First-principles data

1. ordered Zr2In0.5Al0.5N (P-6m2), (0001)-plane biaxial strain: +2%: PBE calculated electronic band gap 0.00 eV
2. ordered Si0.5Ge0.5 (P-6m2), (10-10)-plane biaxial strain: -0.5%: HSE06@PBE calculated electronic band gap 0.85 eV; vs experiment: Si0.5Ge0.5 (alloy, amorphous): optical gap 1.45 eV (film, hydrogenated a-Si,Ge:H, about 50 at.% Ge, glow discharge, Tauc plot)
3. W2MoS3Se3 (Cm), (001)-plane biaxial strain: -1.5%: HSE06@PBE calculated electronic band gap 1.35 eV
4. Hg2Nb2O7 pyrochlore, (001)-plane biaxial strain: +0.5%: PBEsol calculated electronic band gap 0.53 eV; vs experiment: Hg2Nb2O7 (Fd-3m): band gap 1.8 eV (n-type electrode)
5. α-Ga2O3 (R-3c): HSE06@PBE calculated electronic band gap 3.97 eV; vs experiment: band gap 5.1 eV (α, corundum)
6. NbP (niobium phosphide) (I41md), (100)-plane biaxial strain: +1.5%: HSE06 calculated electronic band gap 0.00 eV; vs experiment: unstrained NbP (I41md): band gap 0 eV (a metal, no gap)
7. 10H-ZnS (P63mc): r2SCAN calculated electronic band gap 2.73 eV; vs experiment: ZnS (zincblende, F-43m): band gap 3.54 eV (300 K, direct)
8. ordered Hf0.5Ti0.5SeTe, isolated sheet, uniaxial strain of +2.4% in the sheet plane, transverse to the shortest primitive vector, no Poisson relaxation: PBE calculated electronic band gap 0.00 eV
9. ordered WSe1.5Te0.5, isolated sheet, +1.6% equibiaxial in-plane strain: HSE06 calculated electronic band gap 1.73 eV
10. SrCaGe (Pnma): PBE calculated electronic band gap 0.46 eV
11. ordered In0.5Ga0.5S0.5Se0.5 (P-6m2), -3% strain applied along the [1-100] axis: HSE06@PBE calculated electronic band gap 1.50 eV
12. In3Ga2AlN6 (P3m1), +4.5% shear, axes [11-20] and [1-100]: PBEsol calculated electronic band gap 0.32 eV
13. GaAl2BN4 (Pm): HSE03 calculated electronic band gap 4.62 eV
14. Cd3MnTe4 (Pmm2): B3LYP calculated electronic band gap 2.12 eV
15. Ga7P4Sb3 (Cm), +0.75% biaxial strain in the (001) plane: TASK calculated electronic band gap 1.00 eV
16. ordered In0.5Ga0.5S (P-6m2), [0001] axis strained by +3%, remaining dimensions unchanged: HSE06@PBE calculated electronic band gap 1.98 eV
17. NbTi3C4 (Pmmm): LDA calculated electronic band gap 0.00 eV
18. BiTeCl (bismuth tellurochloride) (P63mc), under biaxial strain of +4.5% in the (0001) plane, other dimensions fixed: HSE06@PBE calculated electronic band gap 1.50 eV; vs experiment: BiTeCl (P63mc): band gap 0.77 eV (an absorption edge that doping may raise slightly, at 5 K, by infrared transmission, on thin flakes)
19. In3Al3N5P (P3m1), (0001)-plane biaxial strain: +1.5%: r²SCAN0 calculated electronic band gap 0.80 eV
20. ordered Sn0.25Ge0.75Te (R3m): LDA calculated electronic band gap 0.00 eV
21. Bi2Se3 (Pnma), -2.4% biaxial strain in the (010) plane, other dimensions held: HSE06@PBE calculated electronic band gap 1.17 eV; vs experiment: unstrained Bi2Se3 (tetradymite, R-3m): band gap 0.27 eV (298 K)
22. CdI2-type magnesium iodide (P-3m1), (0001)-plane biaxial strain: -1%: revPBE+D3(BJ) calculated electronic band gap 3.62 eV
23. CoPtNi (Imm2), under biaxial strain of +2% in the (001) plane, other dimensions fixed: PBE calculated electronic band gap 0.00 eV
24. Cs2PbSe3 (C2/m), at 1.5 GPa: WC calculated electronic band gap 0.38 eV
25. ordered In0.75Ga0.25Se (Cm), [010] axis strained by +3.6%, remaining dimensions unchanged: RPBE calculated electronic band gap 0.17 eV
26. ZnSiN2 (R3m), -0.8% biaxial strain in the (0001) plane: HSE06@PBE calculated electronic band gap 2.25 eV
27. CdSe (cadmium selenide) (F-43m), in the CdS lattice: GW (G0W0 from PBEsol) calculated electronic band gap 1.55 eV; vs experiment: unstrained CdSe (zincblende, F-43m): band gap 1.7 eV (300 K)
28. Cd2SSe (P-4m2), +1.5% biaxial strain in the (001) plane: HSE06@PBE calculated electronic band gap 1.59 eV
29. ordered Ga0.5Al0.5P0.5Sb0.5 (Pmm2): GW (G0W0 from PBEsol) (remark: doubtful: the step to a band edge, which was taken from another method's bands, may not hold here) calculated electronic band gap 0.78 eV
30. ordered Hg0.5Cd0.5CO3 (R-3): HSE06@PBE calculated electronic band gap 3.16 eV
31. B1 lead telluride, (001)-plane biaxial strain: +0.5%: WC calculated electronic band gap 0.66 eV; vs experiment: unstrained PbTe (rock-salt, Fm-3m): band gap 0.3 eV
32. HfGe3O8 (Cmmm), (001)-plane biaxial strain: -3.6%: mBJ calculated electronic band gap 4.23 eV